{"compound": "kesterite copper zinc tin selenide", "space_group": "I-4", "system": "at 6 GPa", "method": "r2SCAN meta-GGA", "V/N [Å3/atom]": 21.4, "observed": "Cu2ZnSnSe4 (I-42m) at ambient pressure: volume = 22.93 Å³/atom (diffraction)"}
{"compound": "La3YS6", "space_group": "P3m1", "system": "-1% biaxial strain in the (11-20) plane", "method": "HSE06 hybrid DFT", "calculated Eg (direct) [eV]": 3.031}
{"compound": "ordered In0.5Ga0.5As0.25Sb0.75", "space_group": "Pmm2", "system": "biaxial ε∥ = +1%, (100) plane", "method": "DFT (PBEsol)", "lowest optical phonon frequency at Γ (imaginary shown as negative) [cm-1]": 38.15}
{"compound": "YSc3In2N6", "space_group": "P2/m", "method": "r2SCAN+SOC", "ΔEf [eV per atom]": -1.35}